HSE06 predicts that Pb4SSe3 (C2/m) has a calculated Eg^dir of 0.842 eV.

r2SCAN gives CsAsO2 (P3121) an electron effective mass m* of 0.86 m_e.

r²SCAN+D3(BJ)+SOC gives Se (Cmme) a calculated Eg^dir of 0.700 eV. In experiments on Se (P3221), the smallest direct gap is 1.95 eV (at an unstated temperature).

PET-OMat-S (machine-learned potential) gives Au6In (R-3) a ΔEf of -0.03 eV atom⁻¹.

HSE06 gives rock salt GaTe (Fm-3m) (-0.75% uniaxial strain along [001]) a calculated band gap of 0.00 eV. As measured, unstrained GaTe (C2/m) has a band gap of 1.69 eV.

PBEsol gives HfGe2 (I4/mmm) a ΔEf of -0.35 eV atom⁻¹.

MACE-MPA-0 (machine-learned potential) gives Pt2GeSi (Pmc21) (remark: without LO-TO splitting) a maximum zone-center phonon frequency (no LO-TO splitting) of 358 cm-1.

r2SCAN gives CaZn2O3 (Immm) a hole eff. mass (directional harmonic avg.) of 1.140 m_e, a Voigt–Reuss–Hill shear modulus of 56.52 GPa, an aggregate Young's modulus Y (VRH) of 149.3 GPa, a ν (Hill average) of 0.321 and an isotropic aggregate VP of 6.377 km s⁻¹.

HSE06 gives SiSn (P-3m1) (remark: without LO-TO splitting) a maximum zone-center phonon frequency (no LO-TO splitting) of 465 cm-1.

PBEsol predicts that Rb2SCl4Br2 (I4/mmm) has an electron effective mass m* of 0.44 m_e.

PBEsol gives RuPtAgAl (F-43m) a calculated band gap of 0.00 eV.

PBEsol gives Pd2In3 (P-3m1) (+2.4% biaxial strain in the (0001) plane) a density of states within about 0.2 eV of the Fermi energy of 0.308 states/eV per atom and an average in-plane normal stress (+ tensile, − compressive) of 3.950 GPa.

rev-vdW-DF2 predicts that Sb3S4 (C2/m) has a ΔEf of -0.27 eV atom⁻¹.

r2SCAN predicts that CoIn2 (Cmc21) (at 7.5 GPa) has a ρ of 8.583 g/cm3, an average distance from each atom to its closest neighbor of 2.516 angstrom and a min. NN distance for Co of 2.500 angstrom. In experiments on CoIn2 (CuMg2 type, Fddd) at ambient pressure, the density is 8.68 g/cm³.

PBEsol gives SrSbS4 (P-1) (+3% biaxial strain in the (001) plane) an atomic volume of 25.7 Å³ per atom.

PBEsol predicts that NaAu2As (Cmcm) has an atomic volume of 21.2 Å³ per atom.

PBEsol predicts that MnP-type NiSi (Pnma) (+3.6% shear strain between [001] and [100]) has a calculated band gap of 0.00 eV. In experiments on unstrained NiSi (Pnma), the band gap is 0 eV (metallic, no gap).

r2SCAN gives CrPt3 (I4/mmm) (spins alternating (001) planes) a net spin moment of 0.00 μB/atom. As measured, CrPt3 (Cu3Au type, Pm-3m) has a saturation moment per atom of 0.545 μB (0 K, ordered state).

r2SCAN gives ScNiBi2 (P4/nmm) a density of states within about 0.2 eV of the Fermi energy of 0.590 states/eV per atom.

HSE06 predicts that CdHg2Zn2Te5 (R3m) has a calculated band gap of 0.74 eV.

MACE-MPA-0 (machine-learned potential) predicts that TaNb2W4Ti (R-3m) has a lowest optical phonon frequency at Γ (imaginary shown as negative) of 111.0 cm-1.

WC gives B8 BaO an atomic volume of 20.2 Å³ per atom.

PBEsol predicts that Sc2InSe (P63/mmc) has a lowest optical phonon frequency at Γ (imaginary shown as negative) of 64.50 cm-1.

LDA predicts that YFe2NiGa4 (R-3m) has a density of states within about 0.2 eV of the Fermi energy of 1.022 states/eV per atom, an electron spin polarization in an energy window around EF of -47.20 % and a maximum spin magnetic moment on a single atom of 1.558 μB.

r2SCAN predicts that La2NiLiSn4 (Amm2) has a ρ of 6.968 g/cm3, an average distance from each atom to its closest neighbor of 2.754 angstrom, a unit-cell edge length a of 4.541 angstrom, a b of 4.534 angstrom, a c-axis lattice parameter of 18.94 angstrom and an average first-shell bond length around the Sn site of 2.686 angstrom.

r2SCAN gives Ti4CoCu8Al3 (P4/mmm) (+1.6% biaxial strain in the (001) plane, other dimensions held) a density of states within about 0.4 eV of the Fermi energy of 0.558 states/eV per atom, an electron spin polarization in an energy window around EF of 5.84 % and a maximum spin magnetic moment on a single atom of 1.843 μB.

HSE06+D3(BJ) predicts that Ta2HfS2Se4 (P3m1) (remark: doubtful: it includes the strain energy of another functional's geometry) has a ΔEf of -1.13 eV atom⁻¹.

r2SCAN gives VMnNi2 (I4/mmm) (remark: doubtful) a density of states within about 0.2 eV of the Fermi energy of 0.570 states/eV per atom, an average vF of 3.805 10⁵ m/s, an electron spin polarization in an energy window around EF of -43.43 %, a Voigt–Reuss–Hill shear modulus of 94.63 GPa, an aggregate Young's modulus Y (VRH) of 239.4 GPa and a C11 of 217.3 GPa.

r2SCAN predicts that Mg5BeS3Se3 (P3m1) has a ρ of 2.801 g/cm3, an average distance from each atom to its closest neighbor of 2.400 angstrom, a unit-cell edge length a of 4.017 angstrom, a c-axis lattice parameter of 19.66 angstrom and a ⟨dNN⟩ (Mg site, 4-fold coordination) of 2.486 angstrom.

r2SCAN gives CdZrN2 (I41/amd) (+0.5% uniaxial strain along [001]) an atomic volume of 13.0 Å³ per atom.

r2SCAN gives Ca4Ir2TiPtN4 (Fmmm) a ρ of 7.155 g/cm3, an average distance from each atom to its closest neighbor of 2.101 angstrom, a unit-cell edge length a of 7.422 angstrom, a b of 7.905 angstrom, a c-axis lattice parameter of 13.35 angstrom and a ⟨dNN⟩ (Ti site, 2-fold coordination) of 1.899 angstrom.

optB86b-vdW gives Fe3Ni4Si (I4/mmm) a net spin moment of 1.10 μB/atom.